Computed values

When Nb2CP [Pmc21] (at 4.5 GPa) is calculated with DFT-r2SCAN, the atomic volume is 13.9 Å3/atom.
We ran DFT (LDA) on B2NP [R3m] (+1% biaxial strain in the (0001) plane) (remark: without LO-TO splitting) and found that its highest optical phonon frequency at Γ is 1002 cm⁻¹.
When BaCr2Bi2O [P4/mmm] is calculated with DFT-PBE, the theoretical VBM–CBM gap is 0.00 eV.
When orthorhombic zinc silicon nitride [Pna21] (+4.5% shear strain between [010] and [001]) is calculated with SevenNet-0 (machine-learned potential), the strain energy is 6.810 meV atom⁻¹ and the shear component of the stress tensor is 4.572 GPa.
We ran Tersoff (force field) on gallium arsenide (+1.5% biaxial strain in the (001) plane) (remark: without LO-TO splitting) and found that its highest optical phonon frequency at Γ is 342 cm⁻¹. Experiment gives unstrained GaAs (F-43m) a highest zone-centre phonon of 268.2 cm⁻¹ (far-infrared ellipsometry).
When MoVW2Se8 [P2/m] is calculated with DFT-PBE, the density of states within about 0.4 eV of the Fermi energy is 0.451 states/eV per atom.
When Mg2Ni3Ga [R-3m] is calculated with DFT (LDA), the density of states within about 0.2 eV of the Fermi energy is 0.458 states/eV per atom.
When a free-standing 2D crystal of BiSb3Se2Te4 (-0.5% biaxial strain in its plane) is calculated with PBE+D3(BJ), the electron affinity (EA) is 4.28 eV.
When Sn2GeSi3N8 [Pm] (+1% biaxial strain in the (001) plane) is calculated with GLLB-SC, the reciprocal of the direction-averaged inverse hole effective mass is 1.594 m₀.
When Tl2SnPbI6 [P4/mmm] is calculated with GW (G₀W₀@PBE), the theoretical direct gap Eg,dir is 0.821 eV.
We ran DFT-r2SCAN on TiSiC2 [P3m1] (-0.8% uniaxial strain along [1-100]) (remark: doubtful: it includes the strain energy of another functional's geometry) and found that its strain energy is 0.176 meV atom⁻¹.
When SrHfCO [P3m1] is calculated with SCAN (remark: doubtful: it includes the strain energy of another functional's geometry), the ΔHf is -1.67 eV atom⁻¹.
When HfZrN [Cmmm] (-2% uniaxial strain along [010]) is calculated with PET-OMat-S (machine-learned potential), the strain energy is 4.840 meV atom⁻¹ and the uniaxial normal stress (compression negative) is -4.980 GPa.
When tungsten disulfide [P63/mmc] (-1% uniaxial strain along [11-20]) is calculated with DFT-HSE06, the theoretical VBM–CBM gap is 1.43 eV. When unstrained WS2 (P63/mmc) is measured, the band gap is 1.4 eV (indirect, bulk).
When ordered Cd0.75Zn0.25S [P-43m] (+1.5% shear strain between [001] and [110]) is calculated with Stillinger-Weber (force field), the strain energy is 0.723 meV atom⁻¹ and the shear component of the stress tensor is 0.645 GPa.
We ran DFT-PBEsol on a free-standing 2D crystal of germanium selenide (on the lattice of GeS) and found that its electron affinity (EA) is 3.57 eV.
When Sr2HfGeO6 [Fm-3m] is calculated with DFT-r2SCAN, the shear modulus (VRH average) is 113.6 GPa, the VRH-averaged elastic modulus E is 283.6 GPa, the elastic constant C11 is 341.3 GPa, the elastic constant C12 is 111.4 GPa and the elastic constant C44 is 112.7 GPa.
We ran DFT-PBE on TiZrTaV [Pmm2] and found that its atomic volume is 17.8 Å3/atom.
When CuAu-ordered GaAlAs2 [P-4m2] is calculated with DFT (LDA), the density is 4.619 g/cm³, the mean nearest-neighbour distance is 2.432 Å, the lattice constant a is 3.974 Å, the c lattice constant is 5.612 Å and the closest interatomic contact involving gallium is 2.432 Å.
When brookite titanium dioxide [Pbca] (-0.5% uniaxial strain along [010]) is calculated with DFT-PBE, the longest Ti bond length in the first coordination shell is 2.093 Å and the mean lateral strain ε_lat is 0.172 %.
We ran DFT (LDA) on wurtzite SiGe [P63mc] (-1.2% biaxial strain in the (11-20) plane) and found that its strain energy is 3.685 meV atom⁻¹ and its mean in-plane normal stress in the tension-positive convention is -2.360 GPa.
When Ga5AlN6 [P31m] is calculated with DFT-PBEsol, the theoretical direct gap Eg,dir is 2.263 eV.
We ran PET-OMat-S (machine-learned potential) on RuCoPdSi6 [Imm2] and found that its bulk elastic modulus is 144 GPa.
We ran DFT-PBEsol on Ga3AlSb2As2 [P-4m2] (remark: without LO-TO splitting) and found that its highest optical phonon frequency at Γ is 350 cm⁻¹.